First-principles data

According to DFT-LDA, Ti4Sn2CP (space group P-3m1) (1 + 1 superlattice) has a calculated band-gap energy of 0.00 eV.

According to rev-vdW-DF2, PtMnSe₄ (space group C2/m) has a formation enthalpy of -0.38 eV per atom.

At the PBEsol+DMFT level, HfNiCuAl (space group P-3m1) shows a long-time d-shell moment in the paramagnet (maximum over sites) of 0.039 μB, a maximum short-time (τ = 0) d-shell moment of 1.020 μB and a mass enhancement m*/m of 1.076.

Measurements on AlSb (F-43m) find a volume of 28.86 Å³/atom (diffraction). According to HSE, aluminium antimonide (AlSb) (space group P6₃/mmc) has a mean atomic volume of 23.1 A^3/atom.

According to PET-OMat-S (machine-learned potential), HfTiFe4Al2 (space group P4/nmm) (2 + 2 superlattice) has a formation enthalpy of -0.40 eV per atom.

At the r²SCAN level, Nb₂Ti₂C₃ (space group C2/m) shows a formation enthalpy of -0.87 eV per atom.

Measurements on Mo3Si (Pm-3n) find a volume of 14.61 Å³/atom (diffraction). At the PET-OMAD-S (machine-learned potential) level, A15 trimolybdenum silicide (space group Pm-3n) shows a mean atomic volume of 14.3 A^3/atom.

At the WC level, rocksalt vanadium mononitride shows a DOS within ~0.4 eV of E_F of 0.857 states/eV per atom.

According to r²SCAN, TaIrP (space group Pnma) has a mean atomic volume of 14.4 A^3/atom.

According to GGA-PBEsol, AuAgLi₂P₄ (space group P1) ((2+2) SL) has a volumetric mass density of 5.376 g/cc, an average nearest-neighbor distance ⟨d_NN⟩ of 2.337 Å, a cell parameter a of 5.656 Å, a unit cell dimension b of 5.658 Å, a unit-cell parameter c of 9.077 Å and a mean interatomic distance between gold and its 2 nearest neighbouring atoms of 2.372 Å.

According to MACE-MPA-0 (machine-learned potential), Zn₂Au₃Ta (space group P4/mmm) has a shear modulus (VRH average) of 34.68 GPa, a Young's modulus (Voigt–Reuss–Hill average) of 95.84 GPa, a C11 of 165.5 GPa, a C12 of 113.3 GPa, a C13 of 125.5 GPa and a C33 of 155.3 GPa.

At the HISS level, RhCsS₂ (space group R-3m) shows an average electron effective mass of 0.39 mₑ.